Calculated properties

We ran WC on Hf2MnIr (space group Fm-3m) and found that its volume per atom is 16.2 Å³/atom.

When CaZrO3 (space group Cmcm) is calculated with optB88-vdW, the electron band mass is 0.81 m_e.

When ordered In0.5GaAl0.5O3 (space group P1) is calculated with r²SCAN, the heat of formation is -2.26 eV atom⁻¹.

When ordered Ga0.5Al0.5As (space group Pmc2_1) is calculated with SCAN0, the theoretical band gap is 2.59 eV.

When LaAgCuZn3 (space group P-6m2) is calculated with PBEsol, the lowest optical-branch frequency at the BZ center (negative for an imaginary mode) is 86.45 cm^-1, the phonon-limited in-plane resistivity ρab at 300 K is 21.66 μΩ cm, the 300 K lattice-scattering resistivity along c is 17.44 μΩ cm, the electron-phonon coupling parameter is 0.432 and the average distance an electron travels between collisions at 300 K is 6.917 nm.

When PtCu2 (space group C2/m) is calculated with vdW-DF3-opt2, the DOS near EF (about ±0.2 eV) is 0.476 states/eV per atom.

We ran PBEsol on TaWNb2P4 (space group Fmm2) and found that its volume per atom is 15.2 Å³/atom.

When TiSi2 (space group Cmcm) (using the ZrSi2 cell parameters) is calculated with r²SCAN, the DOS near EF (about ±0.2 eV) is 0.317 states/eV per atom, the direction-averaged Drude plasma frequency is 2.914 eV and the ρ0λ averaged over transport directions is 25.67 10⁻¹⁶ Ω m². Experiment gives unstrained TiSi2 (Fddd) a plasma energy of 4.2 eV (Drude fit to optical constants).

We ran r²SCAN on zinc-blende InP (space group F-43m) and found that its longitudinal sound velocity vl (polycrystalline) is 4.933 km/s, its polycrystalline transverse sound velocity is 2.714 km/s and its θD from the mean sound velocity is 305.1 K. Measurements on it find a longitudinal speed of sound of 5.13 km/s (zincblende, 300 K), a transverse speed of sound of 3.1 km/s (zincblende, 300 K) and a Debye temperature of 420 K (zincblende, 273 K, calorimetric).

When ZrCoZn (space group Cmcm) is calculated with PBEsol+DMFT, the largest local d moment surviving at long times in the paramagnet is 0.098 Bohr magnetons, the maximum instantaneous local moment of a d shell is 1.409 Bohr magnetons and the quasi-particle mass in units of the bare band mass is 1.173.

We ran r²SCAN+D3(BJ) on BaO4Br2 (space group Ccce) and found that its volume per atom is 18.7 Å³/atom.

We ran SCAN on SnSi2Ge2 (space group Cm) (remark: doubtful: it includes the strain energy of another functional's geometry) and found that its heat of formation is 0.09 eV atom⁻¹.

We ran r²SCAN on Nb2Mo3 (space group I4/mmm) and found that its intrinsic resistivity at 300 K is 5.3 μΩ cm.

We ran r²SCAN on Zn2AuCu (space group P4/mmm) (on the lattice of Pt2AuCu) and found that its ρλ figure of merit for basal-plane transport is 7.927 10⁻¹⁶ Ω m² and its out-of-plane (c-axis) ρλ product is 9.361 10⁻¹⁶ Ω m².

We ran N12 on Na2HgSe2 (space group I4/mmm) and found that its lowest optical-branch frequency at the BZ center (negative for an imaginary mode) is 12.00 cm^-1, its ⟨ε∞⟩ is 4.484 and its zero-frequency electronic refractive index (directional average) is 2.117.

When half-Heusler TiRhBi is calculated with HLE17, the electron band mass is 0.66 m_e.

When HfPt2Cu (space group I4/mmm) is calculated with r²SCAN, the lowest optical-branch frequency at the BZ center (negative for an imaginary mode) is 114.2 cm^-1.

When PbSiN2 (space group I-42d) (using the CaSiN2 cell parameters) is calculated with PET-MAD-S 1.6 (machine-learned potential), the lowest optical-branch frequency at the BZ center (negative for an imaginary mode) is -228.5 cm^-1.

When ZnN (space group F-43m) is calculated with r²SCAN, the DOS near EF (about ±0.2 eV) is 0.745 states/eV per atom and the avg. Fermi velocity vF is 4.695 10⁵ m/s.

We ran SevenNet-l3i5 (machine-learned potential) on Ti5Ir (space group Cmmm) and found that its heat of formation is -0.36 eV atom⁻¹.

When Cd3Zn2Te5 (space group Imm2) is calculated with PBEsol, the orientationally averaged effective hole mass (harmonic average) is 0.171 m_e, the G_Hill is 17.33 GPa, the polycrystalline Young's modulus (Hill) is 45.99 GPa, the Poisson's ratio from the Hill-averaged bulk and shear moduli is 0.327 and the longitudinal sound velocity vl (polycrystalline) is 3.398 km/s.

When α-Ti2O3 is calculated with r²SCAN+D3(BJ)-ATM, the DOS near EF (about ±0.2 eV) is 0.443 states/eV per atom.

When Ba2FeO3 (space group Immm) is calculated with PBEsol (remark: doubtful), the volume per atom is 16.5 Å³/atom.

When B20 CrGe (space group P213) is calculated with PBEsol, the unit-cell parameter a is 4.700 Å, the ρ is 7.971 g/cc and the mean nearest-neighbour distance is 2.379 Å. Experimentally, it has a = 4.78 Å (FeSi type).